Relaxed structures from a DFT study of Si on O's site in Ga2O3 (C2/m)

They can include metastable forms and reference structures, such as a clean host or a free molecule. Learned potentials proposed many of the starting structures, and made any amorphous part.

A periodic cell (Ga64O95Si, charge +6), relaxed in r2SCAN with forces of up to 0.12 eV/Å left:
160
Lattice="0 -12.1589 0 10.8679 0 5.6456 -2.7772 -6.0795 11.2817" pbc="T T T"
O -0.315 -10.623 1.322
O -0.275 -7.604 1.348
O -0.325 -1.509 1.328
O -0.272 -4.565 1.389
Ga 0.622 -12.139 1.622
Ga 0.741 -6.087 1.65
Ga 0.669 -3.035 1.595
Ga 0.71 -9.121 1.653
O 3.604 -10.7 2.185
O 3.536 -7.552 2.237
O 3.579 -4.469 2.17
O 3.818 -1.428 2.261
Si 5.436 -1.58 2.909
O 1.261 -12.289 3.384
O 1.199 -9.154 3.417
O 1.185 -6.07 3.428
O 1.253 -2.872 3.393
Ga 2.57 -1.506 3.575
Ga 4.088 -4.437 3.936
O 5.153 -12.323 4.031
Ga 4.087 -10.737 3.957
Ga 4.063 -7.567 3.99
O 5.079 -2.81 4.093
O 5.045 -9.163 4.226
O 5.027 -6.004 4.279
O -1.04 -4.511 4.25
Ga 0.833 -10.628 4.615
Ga 0.847 -7.614 4.564
Ga 6.951 -6.032 4.566
Ga 0.843 -4.583 4.603
Ga 6.973 -3.127 4.714
Ga 6.839 -8.925 4.763
Ga 0.415 -13.676 4.933
Ga 6.786 -12.274 4.97
O 8.695 -12.125 5.199
O 2.724 -10.723 5.233
O 8.728 -9.169 5.211
O 2.714 -4.473 5.214
O 2.723 -7.606 5.285
O 8.838 -6.078 5.301
O 8.845 -3 5.27
O 2.566 -13.668 5.366
O 6.685 -10.61 5.906
O 0.558 -12.116 6.016
O 0.681 -9.137 5.98
O 6.758 -7.524 6.045
O 0.669 -6.078 5.97
O 6.778 -4.576 5.994
O 0.544 -3.077 6.016
O 6.749 -1.621 6.082
Ga 8.655 -10.611 6.642
Ga 2.544 -6.11 6.632
Ga 2.527 -3.03 6.644
Ga 2.537 -12.166 6.692
Ga 2.539 -9.11 6.69
Ga 8.68 -7.558 6.722
Ga 8.697 -4.591 6.697
Ga 8.653 -1.566 6.744
O 4.48 -12.166 6.889
O -1.695 -13.698 6.977
O -1.714 -10.597 7.017
O 4.439 -9.116 6.991
O 4.422 -3.083 6.981
O -1.612 -7.575 7.066
O 4.411 -6.064 7.054
O -1.744 -4.612 7.102
Ga 5.394 -10.637 7.338
Ga -0.638 -9.13 7.302
Ga 5.398 -7.587 7.32
Ga -0.607 -6.055 7.325
Ga 5.449 -4.572 7.292
Ga -0.765 -15.239 7.377
Ga 5.343 -13.714 7.354
Ga -0.785 -12.135 7.351
O 2.086 -4.57 7.732
O 8.253 -12.134 7.77
O 2.201 -10.645 7.813
O 8.301 -9.119 7.795
O 8.291 -3.086 7.831
O 2.207 -13.7 7.855
O 2.187 -7.588 7.866
O 8.331 -6.071 7.875
O 5.968 -4.542 9.043
O -0.188 -15.233 9.12
O 5.917 -13.674 9.083
O -0.203 -12.172 9.076
O 5.91 -10.662 9.081
O -0.188 -9.118 9.085
O 5.94 -7.629 9.051
O -0.162 -6.021 9.126
Ga 2.665 -4.589 9.41
Ga 2.636 -13.709 9.641
Ga 8.643 -12.114 9.571
Ga 2.679 -10.651 9.578
Ga 8.844 -9.155 9.552
Ga 2.699 -7.589 9.634
Ga 8.88 -6.07 9.621
Ga 8.693 -3.087 9.608
O 9.624 -13.666 9.812
O 9.82 -10.703 9.813
O 3.641 -12.185 9.879
O 9.802 -7.629 9.92
O 3.642 -15.26 9.953
O 3.638 -9.127 9.981
O 3.679 -6.045 9.976
Ga 5.668 -6.088 10.132
Ga -0.742 -16.7 10.214
Ga 5.576 -15.189 10.204
Ga -0.551 -13.674 10.246
Ga -0.567 -10.653 10.212
Ga 5.566 -9.142 10.226
Ga -0.581 -7.599 10.189
Ga 5.516 -12.163 10.276
O 7.41 -15.231 10.946
O 7.397 -12.143 10.944
O 1.343 -10.634 10.892
O 7.51 -9.178 10.862
O 1.332 -7.559 10.948
O 7.534 -6.051 10.945
O 1.323 -13.693 10.964
O 1.72 -16.761 11.072
O 5.548 -7.588 11.528
O -0.7 -15.281 11.636
O 5.359 -13.684 11.636
O -0.707 -12.144 11.627
O -0.707 -9.035 11.65
O -0.764 -6.046 11.626
O 5.337 -4.642 11.576
O 5.357 -10.575 11.653
Ga 3.54 -16.729 11.998
Ga 7.483 -7.688 12.116
Ga 1.207 -9.172 12.152
Ga 1.069 -6.033 12.192
Ga 7.237 -13.671 12.34
Ga 1.178 -12.134 12.348
Ga 7.241 -10.635 12.342
Ga 7.24 -4.542 12.308
Ga 1.123 -15.137 12.41
O 3.08 -12.061 12.682
O 3.034 -15.172 12.786
O 3.001 -8.847 12.896
O 3.253 -6.227 12.909
Ga 4.051 -13.634 12.961
Ga 4.025 -10.467 12.96
Ga 5.002 -6.928 13.103
O 6.899 -9.027 13.445
O 6.85 -15.214 13.472
O 6.919 -12.154 13.507
O 6.654 -6.097 13.521
O 4.494 -13.662 14.747
O 4.54 -10.584 14.722
O 4.337 -7.601 14.718
Ga 7.328 -15.159 15.236
Ga 7.406 -9.111 15.219
Ga 7.407 -12.154 15.28
Ga 7.336 -6.096 15.273
O 8.28 -16.719 15.522
O 8.397 -13.696 15.544
O 8.38 -7.566 15.522
O 8.396 -10.619 15.558

A periodic cell (Ga32O47Si, charge +6), relaxed in r2SCAN with forces of up to 0.16 eV/Å left:
80
Lattice="7.5168 1.5199 -5.6385 -6.1282 7.5993 -0.0024 4.7396 7.5993 5.6432" pbc="T T T"
O 3.455 6.027 -5.297
Ga 5.38 6.038 -4.669
Ga 5.323 3.115 -4.607
O 7.226 2.995 -4.179
O 1.303 7.552 -4.12
Ga 8.278 4.515 -3.987
Ga 2.188 5.942 -3.971
Ga 2.196 9.147 -3.965
O 4.866 1.4 -3.523
O 5.135 7.618 -3.544
O 4.957 4.602 -3.407
O 2.551 3.019 -2.312
O 2.716 6.229 -2.164
O 8.658 7.642 -2.177
O 2.808 12.06 -2.203
Ga 4.098 7.587 -2.142
O 2.738 8.965 -2.146
Ga 4.873 11.089 -1.841
Ga -0.738 6.094 -1.706
Ga -0.74 9.273 -1.714
Ga 5.459 4.722 -1.64
O 0.34 4.648 -1.453
O 0.158 7.68 -1.52
O 0.333 10.737 -1.471
O 6.318 12.131 -1.371
O 6.425 6.294 -1.176
Ga 2.235 4.521 -1.086
Ga 8.4 6.052 -1.125
Ga 8.583 9.168 -1.07
Ga 2.184 1.575 -1.032
Ga 2.141 10.648 -0.925
Ga 1.822 7.597 -0.84
O 4.082 4.62 -0.365
O -2.031 6.053 -0.406
O 10.345 9.113 -0.356
O -2.036 9.175 -0.421
O 4.116 13.739 -0.369
O 4.435 7.576 -0.333
O 4.028 10.625 -0.306
Si 6.086 7.359 0.198
O 2.055 3.071 0.314
O 7.816 7.656 0.265
O 8.174 10.568 0.31
O 2.03 12.236 0.339
O 1.992 6.115 0.353
O -4.047 7.617 0.35
O 2.011 9.103 0.354
Ga 4.4 15.213 0.822
Ga -2.145 7.619 0.911
O 5.859 8.93 0.998
Ga -2.166 10.663 0.959
Ga 3.899 12.178 1.044
Ga 3.792 6.025 1.129
Ga 3.894 9.156 1.1
O -0.262 7.619 1.253
O -0.277 10.704 1.287
O -0.26 4.495 1.447
O 5.8 6.202 1.356
O 5.799 12.126 1.405
Ga 6.757 10.516 1.56
Ga 0.611 6.077 1.696
Ga 0.622 9.164 1.675
Ga 0.669 12.237 1.655
Ga 8.218 7.678 2.096
O -2.524 9.103 2.099
O 3.443 13.883 2.128
O 3.55 4.529 2.226
O 3.525 7.615 2.18
O 3.558 10.677 2.209
O 1.095 9.117 3.43
O 1.087 12.176 3.427
O 1.065 15.212 3.502
Ga 4.182 7.662 3.889
Ga 4.055 10.707 3.985
Ga -1.989 12.229 3.954
O 5.055 9.201 4.241
O -1.096 13.732 4.392
Ga 0.751 10.637 4.578
Ga 0.807 13.656 4.65
O 2.707 10.622 5.27

A periodic cell (Ga64O95Si, charge +6), relaxed in r2SCAN:
160
Lattice="0 -12.1589 0 10.8679 0 5.6456 -2.7772 -6.0795 11.2817" pbc="T T T"
O -0.304 -7.636 1.421
O -0.323 -4.521 1.437
O -0.297 -10.671 1.474
O -0.08 -1.53 1.518
Ga 0.826 -12.098 1.669
Ga 0.736 -9.129 1.677
Ga 0.674 -6.095 1.661
Ga 0.828 -3.124 1.662
O 3.555 -10.655 2.135
O 3.706 -1.486 2.112
O 3.562 -7.569 2.221
O 3.574 -4.455 2.252
O 1.198 -6.067 3.429
O 1.316 -12.333 3.502
O 1.403 -9.243 3.452
O 1.318 -2.89 3.494
Ga 2.692 -1.525 3.526
Ga 3.468 -10.092 3.814
Ga 4.083 -7.41 3.978
Ga 4.059 -4.381 4.014
O 4.92 -9.052 4.248
O -1.017 -7.631 4.223
O 5.058 -5.906 4.294
Ga 7.207 -12.096 4.526
Ga 6.982 -3.057 4.496
O 5.01 -2.791 4.469
Ga 6.857 -9.098 4.575
Ga 0.872 -7.598 4.6
Ga 6.956 -6.073 4.584
Ga 0.845 -4.61 4.636
Ga 0.756 -10.639 4.734
Ga 0.394 -13.698 4.818
O 3.042 -13.707 5.331
O 8.964 -12.19 5.282
O 2.653 -10.702 5.323
O 8.799 -9.149 5.276
O 2.725 -7.589 5.279
O 8.829 -6.074 5.29
O 2.698 -4.491 5.317
O 8.858 -2.988 5.257
O 6.775 -10.754 5.929
Si 4.699 -1.773 5.85
O 6.431 -1.487 5.919
O 0.611 -12.212 6.011
O 0.652 -9.124 5.993
O 6.76 -7.614 5.978
O 0.665 -6.074 5.988
O 6.792 -4.48 5.991
O 0.598 -3.017 6.008
Ga 9.151 -1.542 6.454
Ga 8.677 -10.587 6.641
Ga 8.652 -4.603 6.641
O 4.48 -12.376 6.651
Ga 2.553 -9.123 6.736
Ga 8.644 -7.611 6.688
Ga 2.558 -6.115 6.697
Ga 2.514 -12.163 6.761
Ga 2.416 -3.133 6.824
O -1.683 -13.677 6.924
O -1.675 -10.629 6.956
O 4.458 -9.207 6.985
O -1.691 -7.596 7.004
O 4.458 -6.083 7.005
O -1.691 -4.579 6.977
O 4.429 -2.959 6.983
Ga 5.391 -10.785 7.218
Ga -0.698 -9.106 7.308
Ga 5.425 -7.647 7.29
Ga -0.677 -6.087 7.293
Ga 5.435 -4.548 7.296
Ga -0.777 -15.211 7.368
Ga -0.763 -12.154 7.377
Ga 6.847 -13.66 7.744
O 2.141 -13.701 7.826
O 8.219 -12.312 7.768
O 8.284 -9.156 7.836
O 2.186 -7.619 7.845
O 8.319 -6.066 7.844
O 8.206 -2.867 7.778
O 2.202 -10.666 7.855
O 2.142 -4.634 7.881
O 5.898 -10.746 8.986
O 5.943 -7.627 9.043
O -0.196 -15.179 9.086
O -0.203 -12.159 9.098
O -0.218 -9.134 9.072
O -0.256 -6.078 9.074
O 5.939 -4.524 9.051
O 5.839 -13.693 9.165
Ga 2.63 -13.698 9.619
Ga 8.684 -12.1 9.614
Ga 2.657 -10.649 9.645
Ga 8.795 -9.112 9.601
Ga 2.709 -7.615 9.606
Ga 8.836 -6.099 9.614
Ga 2.676 -4.597 9.64
Ga 8.683 -3.113 9.62
O 9.604 -13.683 9.773
O 3.63 -12.183 9.847
O 9.811 -10.675 9.812
O 9.824 -4.522 9.827
O 3.631 -15.215 9.873
O 3.676 -9.146 9.894
O 3.692 -6.094 9.894
Ga -0.546 -16.702 10.227
Ga -0.559 -10.641 10.245
Ga 5.583 -9.153 10.166
Ga -0.527 -7.608 10.218
Ga 5.597 -6.099 10.191
Ga 5.498 -15.235 10.294
Ga -0.58 -13.667 10.264
Ga 5.491 -12.152 10.285
O 1.331 -16.71 10.912
O 7.411 -15.213 10.932
O 1.306 -13.659 10.932
O 7.411 -12.151 10.92
O 1.331 -10.642 10.946
O 7.458 -9.151 10.882
O 1.358 -7.599 10.887
O 7.479 -6.078 10.894
O -0.733 -15.194 11.644
O 5.391 -10.639 11.595
O -0.678 -9.123 11.632
O 5.417 -7.602 11.602
O -0.691 -6.073 11.623
O 5.39 -4.577 11.622
O 5.365 -13.681 11.656
O -0.749 -12.13 11.664
Ga 1.225 -6.056 12.224
Ga 1.168 -15.151 12.27
Ga 7.239 -13.683 12.341
Ga 7.269 -10.636 12.309
Ga 1.242 -9.124 12.257
Ga 7.278 -7.602 12.275
Ga 7.263 -4.572 12.32
Ga 1.132 -12.121 12.362
O 3.044 -15.181 12.64
O 3.04 -12.13 12.659
O 3.103 -9.105 12.702
O 3.078 -6.068 12.667
Ga 4.04 -16.693 12.899
Ga 4.021 -13.657 12.943
Ga 4.078 -10.64 12.914
Ga 4.092 -7.575 12.906
O 6.928 -15.212 13.488
O 6.929 -12.149 13.48
O 6.903 -9.112 13.453
O 6.904 -6.093 13.476
O 4.444 -16.694 14.699
O 4.477 -13.671 14.722
O 4.554 -10.626 14.699
O 4.484 -7.541 14.737
Ga 7.452 -9.139 15.183
Ga 7.559 -6.073 15.168
Ga 7.379 -15.189 15.264
Ga 7.392 -12.164 15.253
O 8.406 -16.686 15.597
O 8.385 -13.677 15.558
O 8.389 -10.65 15.581
O 8.394 -7.627 15.645

A periodic cell (Ga32O47Si, charge +5, atomic moments summing to 0.7 μB), relaxed in r2SCAN with forces of up to 0.16 eV/Å left:
80
Lattice="7.5168 1.5199 -5.6385 -6.1282 7.5993 -0.0024 4.7396 7.5993 5.6432" pbc="T T T"
O 3.474 6.213 -5.233
Ga 5.398 3.119 -4.675
Ga 5.422 6.063 -4.744
O 7.284 3.209 -4.272
O 1.109 7.714 -4.261
Ga 2.073 6.172 -4.011
Ga 2.084 9.257 -4.037
O 4.907 1.603 -3.585
O 4.996 4.637 -3.506
O 5.292 7.697 -3.408
Si 6.911 7.537 -2.747
O 2.755 6.304 -2.253
O 2.742 9.003 -2.272
O 2.688 3.062 -2.157
O 8.576 7.577 -2.202
O 2.666 12.184 -2.207
Ga 4.13 7.663 -2.023
Ga -0.786 9.258 -1.85
Ga 5.576 4.667 -1.755
Ga -0.736 6.062 -1.687
Ga 5.574 10.537 -1.682
O 6.538 6.297 -1.57
O 6.612 8.95 -1.617
O 0.366 4.6 -1.363
O 0.136 7.675 -1.443
O 0.376 10.669 -1.433
O 6.473 12.138 -1.408
Ga 2.102 1.592 -1.057
Ga 2.309 10.65 -1.095
Ga 2.289 4.562 -1.006
Ga 1.886 7.588 -0.956
Ga 8.414 5.982 -0.923
Ga 8.28 9.054 -0.72
O 4.228 4.615 -0.437
O 10.187 9.194 -0.436
O 4.187 10.571 -0.404
O 4.172 13.702 -0.357
O -2.003 6.132 -0.317
O 4.207 7.661 -0.22
O -1.609 9.177 -0.153
O 2.131 6.101 0.233
O 1.926 9.098 0.241
O -4.061 7.703 0.323
O 8.156 10.727 0.25
O 2.106 12.101 0.334
O 2.104 3.081 0.361
O 8.228 7.533 0.403
Ga 4.234 6.04 0.864
Ga -2.233 7.665 0.923
Ga 0.177 9.168 0.868
Ga 4.041 9.166 1.005
Ga 4.015 12.157 1.029
Ga 3.982 15.181 1.063
Ga -2.216 10.723 1.161
O 6.008 6.078 1.419
O 5.94 9.159 1.376
O 5.905 12.206 1.425
O -0.287 4.834 1.597
O -0.016 7.453 1.615
O -0.313 10.747 1.559
Ga 0.75 3.259 1.687
Ga 6.913 7.636 1.728
Ga 6.916 10.694 1.712
Ga 0.872 12.138 1.732
Ga 1.761 6.787 1.883
O 3.577 10.63 2.142
O 3.547 4.72 2.167
O 3.422 7.605 2.221
O -2.485 9.084 2.2
O 3.586 13.659 2.181
O 1.288 12.2 3.507
O 1.315 15.312 3.491
Ga 4.08 10.697 3.899
Ga -2.041 12.163 3.936
Ga 4.067 7.601 3.991
O 5.017 9.144 4.204
O -1.043 13.702 4.234
Ga 0.848 13.767 4.556
Ga 0.758 10.844 4.748
O 2.728 10.667 5.211

A periodic cell (Ga32O47Si, charge +6), relaxed in HSE06 with forces of up to 0.16 eV/Å left:
80
Lattice="7.5168 1.5199 -5.6385 -6.1282 7.5993 -0.0024 4.7396 7.5993 5.6432" pbc="T T T"
O 3.471 6.228 -5.208
Ga 5.405 3.127 -4.67
Ga 5.437 6.069 -4.738
O 7.294 3.206 -4.294
O 1.108 7.721 -4.274
Ga 2.06 6.186 -3.997
Ga 2.082 9.258 -4.043
O 4.943 1.605 -3.579
O 5.033 4.647 -3.51
O 5.308 7.72 -3.38
Si 6.928 7.552 -2.728
O 2.757 6.328 -2.256
O 2.751 9.01 -2.289
O 2.642 3.057 -2.168
O 8.586 7.579 -2.196
O 2.638 12.18 -2.205
Ga 4.127 7.679 -2.031
Ga -0.745 9.247 -1.852
Ga 5.597 4.671 -1.76
Ga -0.725 6.059 -1.663
Ga 5.58 10.549 -1.685
O 6.55 6.302 -1.561
O 6.642 8.974 -1.608
O 0.352 4.586 -1.351
O 0.156 7.66 -1.445
O 0.38 10.674 -1.447
O 6.477 12.143 -1.403
Ga 2.059 1.589 -1.075
Ga 2.312 10.654 -1.092
Ga 2.288 4.545 -1.007
Ga 1.897 7.587 -0.959
Ga 8.419 5.971 -0.916
Ga 8.267 9.039 -0.675
O 4.23 4.622 -0.46
O 10.153 9.222 -0.461
O 4.185 10.573 -0.415
O 4.166 13.698 -0.362
O -2.009 6.136 -0.308
O 4.192 7.666 -0.236
O -1.571 9.16 -0.16
O 2.149 6.093 0.214
O 1.921 9.1 0.213
O -4.058 7.714 0.328
O 8.146 10.725 0.256
O 2.115 3.069 0.366
O 8.235 7.53 0.43
O 2.111 12.109 0.357
Ga 4.232 6.039 0.837
Ga -2.243 7.683 0.913
Ga 0.189 9.152 0.858
Ga 4.041 9.162 0.991
Ga 4.017 12.159 1.042
Ga -2.2 10.717 1.146
Ga 3.981 15.17 1.081
O 5.995 6.077 1.412
O 5.943 9.148 1.363
O 5.914 12.216 1.42
O -0.295 10.731 1.534
O -0.279 4.838 1.603
O 0.025 7.46 1.63
Ga 0.748 3.252 1.687
Ga 6.896 7.625 1.735
Ga 6.886 10.692 1.704
Ga 0.85 12.136 1.734
Ga 1.761 6.721 1.869
O 3.606 10.619 2.138
O 3.567 4.705 2.161
O 3.392 7.583 2.209
O -2.446 9.086 2.196
O 3.622 13.657 2.202
O 1.235 12.201 3.516
O 1.27 15.307 3.495
Ga 4.066 10.694 3.902
Ga -2.038 12.165 3.933
Ga 4.033 7.592 3.978
O 4.979 9.133 4.197
O -1.067 13.711 4.243
Ga 0.828 13.77 4.565
Ga 0.736 10.878 4.797
O 2.703 10.679 5.204

A periodic cell (Ga32O47Si, charge +5, net moment 1 μB), relaxed in HSE06:
80
Lattice="7.5168 1.5199 -5.6385 -6.1282 7.5993 -0.0024 4.7396 7.5993 5.6432" pbc="T T T"
O 3.449 6.041 -5.328
Ga 5.327 6.1 -4.693
Ga 5.335 3.131 -4.547
O 7.218 3.021 -4.211
O 1.362 7.589 -4.126
Ga 8.189 4.583 -3.98
Ga 2.248 5.981 -3.931
Ga 2.243 9.195 -3.913
O 4.956 7.644 -3.57
O 4.932 1.392 -3.445
O 4.992 4.641 -3.426
Ga 6.239 7.922 -2.364
O 2.515 3.003 -2.284
O 2.642 6.069 -2.163
O 8.272 7.719 -2.17
O 2.493 12.229 -2.188
O 2.621 9.183 -2.133
Ga -0.619 6.144 -1.659
Ga 5.219 10.665 -1.725
Ga 5.333 4.726 -1.64
Ga -0.626 9.212 -1.614
O 0.297 4.604 -1.393
O 0.255 10.789 -1.396
O 6.361 12.07 -1.364
O 0.332 7.67 -1.336
O 6.288 6.392 -1.161
Ga 2.211 4.527 -1.106
Ga 2.268 7.623 -1.11
Ga 2.151 1.574 -1.033
Ga 8.332 6.065 -1.015
Ga 8.557 9.245 -1.001
Ga 2.138 10.684 -1.024
O -2.027 6.106 -0.451
O -2.028 9.151 -0.396
O 4.074 13.776 -0.376
O 4.055 4.574 -0.327
O 10.305 9.058 -0.345
O 4.026 10.693 -0.345
O 4.316 7.604 -0.168
O 2.005 3.07 0.341
O 2.066 6.158 0.298
Si 5.954 7.451 0.33
O -4.107 7.638 0.306
O 7.73 7.643 0.343
O 1.997 9.127 0.369
O 8.179 10.563 0.38
O 2.019 12.27 0.387
Ga 4.459 15.202 0.849
Ga -2.246 7.636 0.866
Ga -2.223 10.66 1.015
Ga 3.924 12.148 1.03
Ga 3.797 6.049 1.133
O 5.795 8.986 1.108
Ga 3.796 9.123 1.116
O 5.767 6.181 1.374
O -0.322 10.682 1.369
O 5.823 12.167 1.385
O -0.296 4.632 1.455
Ga 0.765 6.121 1.517
O -0.37 7.586 1.546
Ga 6.729 10.549 1.602
Ga 0.648 9.159 1.663
Ga 0.645 12.216 1.655
O -2.599 9.105 2.144
Ga 2.163 15.273 2.136
O 3.491 4.549 2.238
O 3.582 10.68 2.21
O 3.528 13.91 2.164
O 3.428 7.586 2.273
O 1.102 9.143 3.445
O 1.098 12.188 3.411
O 1.049 15.219 3.482
Ga 4.168 7.612 3.923
Ga 4.031 10.682 3.989
Ga -2.048 12.115 3.955
O 5.017 9.167 4.245
O -1.129 13.647 4.346
Ga 0.776 10.674 4.566
Ga 0.779 13.668 4.605
O 2.697 10.63 5.289

A periodic cell (Ga32O47Si, charge +6), relaxed in DD-RSH-CAM with forces of up to 0.10 eV/Å left:
80
Lattice="7.5168 1.5199 -5.6385 -6.1282 7.5993 -0.0024 4.7396 7.5993 5.6432" pbc="T T T"
O 3.475 6.229 -5.199
Ga 5.41 3.128 -4.671
Ga 5.441 6.076 -4.74
O 7.3 3.207 -4.298
O 1.116 7.723 -4.283
Ga 2.058 6.191 -3.995
Ga 2.08 9.258 -4.049
O 4.987 1.607 -3.572
O 5.064 4.649 -3.516
O 5.323 7.724 -3.377
Si 6.925 7.537 -2.715
O 2.748 6.35 -2.262
O 2.739 9.009 -2.298
O 2.578 3.054 -2.159
O 8.573 7.571 -2.195
O 2.611 12.178 -2.19
Ga 4.106 7.692 -2.059
Ga 5.596 4.672 -1.761
Ga -0.711 9.24 -1.843
Ga -0.714 6.066 -1.652
Ga 5.588 10.548 -1.69
O 6.559 6.297 -1.563
O 6.659 8.973 -1.617
O 0.382 10.682 -1.45
O 0.177 7.655 -1.439
O 6.479 12.141 -1.405
O 0.34 4.583 -1.34
Ga 2.028 1.581 -1.075
Ga 2.308 10.658 -1.077
Ga 2.273 4.531 -0.981
Ga 8.426 5.974 -0.909
Ga 1.914 7.582 -0.942
Ga 8.265 9.035 -0.659
O 4.219 4.628 -0.479
O 10.145 9.225 -0.463
O 4.187 10.563 -0.432
O 4.164 13.7 -0.365
O -2.016 6.137 -0.316
O 4.153 7.67 -0.257
O -1.544 9.143 -0.155
O 2.157 6.084 0.23
O 1.915 9.108 0.203
O -4.052 7.716 0.331
O 8.148 10.725 0.275
O 2.119 3.067 0.381
O 8.244 7.535 0.446
O 2.122 12.122 0.372
Ga 4.221 6.036 0.826
Ga -2.235 7.677 0.908
Ga 0.19 9.149 0.857
Ga 4.056 9.167 0.971
Ga 4.02 12.169 1.045
Ga -2.186 10.708 1.144
Ga 3.989 15.172 1.089
O 5.988 6.078 1.388
O 5.947 9.145 1.351
O 5.918 12.224 1.409
O -0.288 10.736 1.502
O -0.285 4.834 1.624
O 0.04 7.467 1.628
Ga 0.744 3.245 1.7
Ga 6.886 7.618 1.723
Ga 6.87 10.695 1.704
Ga 0.834 12.143 1.731
Ga 1.752 6.72 1.878
O 3.655 10.622 2.129
O 3.606 4.69 2.154
O 3.389 7.568 2.203
O -2.408 9.08 2.188
O 3.657 13.662 2.209
O 1.189 12.207 3.518
O 1.216 15.305 3.491
Ga 4.062 10.691 3.903
Ga -2.035 12.164 3.934
Ga 4.019 7.589 3.972
O 4.957 9.128 4.203
O -1.082 13.713 4.243
Ga 0.814 13.774 4.564
Ga 0.73 10.885 4.812
O 2.693 10.691 5.2

A periodic cell (Ga32O47Si, charge +5, net moment 1 μB), relaxed in DD-RSH-CAM with forces of up to 0.15 eV/Å left:
80
Lattice="7.5168 1.5199 -5.6385 -6.1282 7.5993 -0.0024 4.7396 7.5993 5.6432" pbc="T T T"
O 3.458 6.039 -5.316
Ga 5.334 6.105 -4.699
Ga 5.337 3.145 -4.554
O 7.215 3.024 -4.216
O 1.356 7.588 -4.17
Ga 8.183 4.586 -3.982
Ga 2.229 5.986 -3.943
Ga 2.221 9.188 -3.923
O 5.005 7.649 -3.58
O 4.929 1.386 -3.446
O 5.031 4.65 -3.425
O 2.473 3.002 -2.28
Ga 6.248 7.869 -2.344
O 2.574 6.073 -2.167
O 8.241 7.733 -2.159
O 2.446 12.231 -2.182
O 2.558 9.164 -2.137
Ga -0.641 6.129 -1.662
Ga 5.233 10.713 -1.731
Ga 5.348 4.711 -1.634
Ga -0.646 9.211 -1.618
O 0.281 4.6 -1.395
O 0.249 10.774 -1.388
O 6.365 12.105 -1.36
O 0.29 7.662 -1.343
Ga 2.2 4.526 -1.109
O 6.296 6.378 -1.139
Ga 2.191 7.616 -1.108
Ga 2.148 1.575 -1.018
Ga 8.336 6.058 -0.992
Ga 8.572 9.265 -1.015
Ga 2.137 10.672 -1.033
O 4.04 4.571 -0.353
O -2.035 6.101 -0.448
O 10.302 9.043 -0.355
O -2.035 9.163 -0.391
O 4.02 10.702 -0.376
O 4.074 13.786 -0.393
O 4.344 7.582 -0.124
O 2.003 3.072 0.347
O 2.062 6.171 0.307
O -4.09 7.646 0.331
Si 5.974 7.436 0.359
O 7.726 7.615 0.368
O 2.01 9.121 0.371
O 8.192 10.552 0.389
O 2.037 12.263 0.402
Ga -2.234 7.649 0.885
Ga 4.44 15.196 0.851
Ga -2.214 10.67 1
Ga 3.932 12.117 1.013
Ga 3.802 6.06 1.116
O 5.809 8.98 1.105
Ga 3.805 9.094 1.114
O -0.285 4.637 1.446
O 5.777 6.165 1.379
O -0.31 10.69 1.361
O 5.824 12.161 1.37
Ga 0.754 6.133 1.519
O -0.35 7.602 1.513
Ga 6.728 10.546 1.6
Ga 0.647 9.167 1.654
Ga 0.653 12.215 1.661
O -2.559 9.122 2.144
Ga 2.164 15.27 2.149
O 3.53 4.559 2.219
O 3.631 10.655 2.197
O 3.531 13.921 2.161
O 3.451 7.583 2.282
O 1.075 9.159 3.445
O 1.088 12.198 3.419
O 1.076 15.229 3.508
Ga 4.169 7.612 3.937
Ga -2.041 12.143 3.944
Ga 4.04 10.67 3.984
O 5.015 9.16 4.266
O -1.112 13.658 4.331
Ga 0.779 10.694 4.565
Ga 0.785 13.679 4.616
O 2.695 10.628 5.279

A periodic cell (Ga32O47Si, charge +6), relaxed in r2SCAN with forces of up to 0.17 eV/Å left:
80
Lattice="7.5168 1.5199 -5.6385 -6.1282 7.5993 -0.0024 4.7396 7.5993 5.6432" pbc="T T T"
O 3.469 6.24 -5.208
Ga 5.394 3.128 -4.673
Ga 5.436 6.075 -4.741
O 7.282 3.224 -4.299
O 1.097 7.734 -4.282
Ga 2.074 9.275 -4.051
Ga 2.047 6.19 -4.004
O 4.914 1.61 -3.582
O 5.004 4.653 -3.51
O 5.312 7.714 -3.398
Si 6.917 7.545 -2.728
O 2.754 6.319 -2.262
O 2.744 9.03 -2.298
O 2.672 3.049 -2.164
O 8.58 7.571 -2.179
O 2.672 12.183 -2.207
Ga 4.107 7.689 -2.055
Ga -0.752 9.249 -1.851
Ga 5.585 4.668 -1.759
Ga -0.718 6.056 -1.672
Ga 5.571 10.543 -1.678
O 6.538 6.3 -1.559
O 6.628 8.964 -1.607
O 0.167 7.662 -1.466
O 0.387 10.676 -1.459
O 6.48 12.137 -1.408
O 0.361 4.58 -1.346
Ga 2.081 1.582 -1.065
Ga 2.311 10.648 -1.099
Ga 2.29 4.535 -1.001
Ga 8.419 5.976 -0.92
Ga 1.905 7.578 -0.94
Ga 8.263 9.044 -0.673
O 4.232 4.605 -0.451
O 10.156 9.226 -0.467
O 4.187 10.567 -0.408
O 4.171 13.698 -0.352
O -1.996 6.136 -0.313
O 4.173 7.668 -0.251
O -1.56 9.162 -0.145
O 2.149 6.074 0.225
O 1.929 9.11 0.223
O -4.058 7.709 0.323
O 8.146 10.736 0.255
O 2.108 12.101 0.343
O 2.117 3.067 0.363
O 8.229 7.524 0.43
Ga 4.228 6.041 0.836
Ga -2.232 7.673 0.911
Ga 0.192 9.162 0.873
Ga 4.039 9.164 0.993
Ga 4.006 12.156 1.038
Ga 3.97 15.174 1.085
Ga -2.203 10.721 1.158
O 5.995 6.077 1.411
O 5.939 9.153 1.359
O 5.901 12.213 1.425
O -0.271 4.839 1.604
O 0.034 7.459 1.636
O -0.302 10.739 1.566
Ga 0.757 3.258 1.687
Ga 6.9 7.628 1.738
Ga 6.894 10.696 1.712
Ga 0.863 12.141 1.734
Ga 1.771 6.71 1.884
O 3.579 10.619 2.141
O 3.542 4.718 2.166
O 3.407 7.587 2.205
O -2.461 9.08 2.197
O 3.592 13.651 2.198
O 1.269 12.204 3.513
O 1.304 15.308 3.495
Ga 4.066 10.688 3.901
Ga -2.044 12.161 3.937
Ga 4.051 7.591 3.977
O 5 9.133 4.195
O -1.053 13.703 4.235
Ga 0.84 13.769 4.565
Ga 0.742 10.879 4.787
O 2.701 10.675 5.201
